Computed values

compound	symmetry	case	experiment	theory	remark	result
tetragonal SrMnGe	P4/nmm	-	volume 24.24 Å³/atom (diffraction)	LDA	-	volume 22.7 A^3/atom
TiC	P-6m2	-	TiC (Fm-3m): formation enthalpy -44.1 kcal/mol (298 K, composition TiC0.996, corrected with newer TiO2 formation heat, combustion calorimetry)	r2SCAN	-	formation energy per atom -0.32 eV/atom
MnGa4	Im-3m	-	-	PBEsol	not the ground state	magnetization M 0.11 μB per atom
C4H9N5	C2/c	-1.5% biaxial strain in the (001) plane, other dimensions held	-	r2SCAN	-	calculated smallest direct gap 5.646 eV
Hf4PdPtNi2Si4	Pm	-	-	r2SCAN	-	hole eff. mass (directional harmonic avg.) 0.624 m0
monoclinic Pt3Se4	C2/m	-	-	r2SCAN	-	ρ_calc 10.59 g cm⁻³; mean NN distance 2.544 Å; a 12.92 Å; b lattice parameter 3.915 Å; cell parameter along the c axis 6.359 Å; conventional unit cell angle β 118.6 °
orthorhombic MnFe14Si	Cmmm	+0.75% uniaxial deformation along [100]	-	SOGGA	-	density of states N(E) averaged over approximately EF ± 0.4 eV 1.010 states/eV per atom; spin polarization P close to the Fermi level 27.40 %; largest on-site spin moment 2.264 Bohr magnetons
Li7Al3	C2/m	on the lattice of Ag7Al3	-	LDA	doubtful	density of states N(E) averaged over approximately EF ± 0.2 eV 0.383 states/eV per atom